Task: estimate the BEEF-vdW result for CuTlS2 (#115).
Answer: shear modulus (Hill average) 19.24 GPa, Young's modulus (Hill average) 51.23 GPa, elastic constant C11 83.62 GPa, elastic constant C12 25.56 GPa, elastic constant C13 42.99 GPa and elastic constant C33 64.68 GPa

Task: estimate the PET-OMAD-S (machine-learned potential) result for Nb4W2Mo3 (#164).
Answer: elastic constant C44 82.67 GPa, Poisson's ratio (Hill average) 0.349, longitudinal speed of sound in a polycrystal 5.173 km/s, transverse speed of sound in a polycrystal 2.491 km/s and elastic Debye temperature 328.6 K

Task: estimate the SG4 result for KIn3As2Se2 (#115).
Answer: energy of formation -0.4 eV per atom

Q: What does SCAN give for NbW3S3Se5 (#156) (P = 1 GPa)?
A: The density of states within about 0.4 eV of the Fermi level is 0.217 states/eV per atom.

Q: What does GGA-PBEsol give for CaV2O4 (#63) (remark: not the ground state; doubtful: the cells may be in different spin or electronic states, so their differences needn't come from the stated change)?
A: The bulk modulus is 215 GPa.

Task: estimate the r2SCAN+D3(BJ) result for C6H12N2PdS4 (P-1).
Answer: hole mass (harmonic mean over directions) 2.440 m_e

Q: What does r²SCAN give for ordered In0.625Ga0.375Bi (#12)?
A: The lattice constant a is 15.40 Å, the lattice constant b is 8.596 Å, the lattice constant c is 7.396 Å, the density is 8.809 g/cm³, the mean distance to the nearest neighbour is 3.013 Å and the β of the conventional cell is 109.0 °.

Q: What does TPSS give for Fe3Pd3Ni2 (#47)?
A: The net moment is 1.4 μB per atom.

Q: What does r2SCAN+D3(BJ) give for FeBr4 (I-42m)?
A: The bulk modulus is 12 GPa.

Q: What does r²SCAN give for Ti2Cu3 (#129) (biaxially strained by +3.6% in the (001) plane)?
A: The volume is 14 Å³ per atom.
In experiments on unstrained Ti2Cu3 (P4/nmm), the volume is 13.67 Å³/atom (diffraction).

Task: estimate the HISS result for Hf3Te (#82).
Answer: density of states within about 0.4 eV of the Fermi level 0.448 states/eV per atom

Q: What does AM05 give for Mg3RuPd2InPb2 (Amm2)?
A: The density of states within about 0.2 eV of the Fermi level is 0.462 states/eV per atom.

Q: What does r²SCAN give for Ta3Co (#63) (keeping the Ta3Rh lattice)?
A: The density of states within about 0.2 eV of the Fermi level is 0.833 states/eV per atom, the spin polarisation near the Fermi level is 19.61 % and the largest spin moment on one atom is 1.579 μB.

Q: What does HSE06 give for a two-dimensional (2D) nanosheet of Sn2PtS6?
A: The ionization potential is 7.0 eV.

Q: What does r²SCAN give for GaBAs2 (#115)?
A: The lattice constant a is 3.661 Å, the lattice constant c is 5.363 Å, the density is 5.322 g/cm³ and the mean distance to the nearest neighbour is 2.217 Å.

Q: What does HISS give for GaB2NSb2 (#156)?
A: The elastic constant C33 is 301.3 GPa, the elastic constant C44 is 72.93 GPa, the Poisson's ratio (Hill average) is 0.206, the longitudinal speed of sound in a polycrystal is 6.247 km/s, the transverse speed of sound in a polycrystal is 3.803 km/s and the elastic Debye temperature is 499.1 K.

Task: estimate the LDA result for Mo4Mn5CrFe2 (#12).
Answer: calculated band gap 0.0 eV

Q: What does SCAN give for NiSn2P3 (#8)?
A: The volume is 22 Å³ per atom.

Task: estimate the LDA result for VAl4 (#87).
Answer: volume 15 Å³ per atom

Q: What does GGA-PBEsol give for Cd3BiCl3 (#6)?
A: The Poisson's ratio (Hill average) is 0.334, the longitudinal speed of sound in a polycrystal is 2.130 km/s, the transverse speed of sound in a polycrystal is 1.063 km/s and the elastic Debye temperature is 112.9 K.

Task: estimate the MACE-MPA-0 (machine-learned potential) result for Mn6GaGe (#187).
Answer: elastic constant C44 47.84 GPa, Poisson's ratio (Hill average) 0.226, longitudinal speed of sound in a polycrystal 4.603 km/s, transverse speed of sound in a polycrystal 2.738 km/s and elastic Debye temperature 392.5 K

Q: What does SevenNet-l3i5 (machine-learned potential) give for ordered MnHgS1.5Te0.5 (#47) (remark: not the ground state)?
A: The energy of formation is -0.1 eV per atom.

Task: estimate the HSE06+D3(BJ) result for C38H22 (P21/c) (at 0.5 GPa).
Answer: volume 10 Å³ per atom
As measured, C38H22 (P21/c) at ambient pressure has a volume of 10.64 Å³/atom (173 K, diffraction).

Q: What does PET-OMAD-S+D3(BJ) (machine-learned potential) give for As2Se3 (arsenic triselenide) (#12) (under uniaxial strain of -2% in the [010] direction)?
A: The volume is 21 Å³ per atom.
Measurements on unstrained As2Se3 (C2/m) find a volume of 23.13 Å³/atom (diffraction).

Q: What does r²SCAN give for WCr10 (#12) (biaxially strained by -0.5% in the (010) plane)?
A: The longest distance from W to its first shell of neighbours is 2.900 Å and the strain normal to the (010) plane is 0.280 %.

Q: What does HSE06+D3 give for C7H4Br2O (#11)?
A: The shortest distance from H to its first shell of neighbours is 1.084 Å and the longest distance from H to its first shell of neighbours is 1.084 Å.

Task: estimate the MACE-MPA-0 (machine-learned potential) result for HfV2C (#63).
Answer: energy of formation -0.3 eV per atom

Q: What does MS-PBEl give for Ti6RuPd (#200)?
A: The energy of formation is -0.3 eV per atom.

Task: estimate the QSGW result for ZrS2 (zirconium disulfide) (#186).
Answer: calculated smallest direct gap 2.910 eV

Q: What does OFR2 give for CaLa2RhO6 (#148) (-2.25% biaxial strain parallel to (0001), zero out-of-plane strain)?
A: The spin polarisation near the Fermi level is -92.02 % and the largest spin moment on one atom is 0.603 μB.

Q: What does MGGAC give for NbAs (niobium arsenide) (#62) (keeping the MoAs lattice)?
A: The density of states within about 0.2 eV of the Fermi level is 0.356 states/eV per atom.

Q: What does PET-OMat-S (machine-learned potential) give for TiTa4Co5 (#123)?
A: The elastic constant C44 is 70.66 GPa, the Poisson's ratio (Hill average) is 0.390, the longitudinal speed of sound in a polycrystal is 4.474 km/s, the transverse speed of sound in a polycrystal is 1.901 km/s and the elastic Debye temperature is 265.9 K.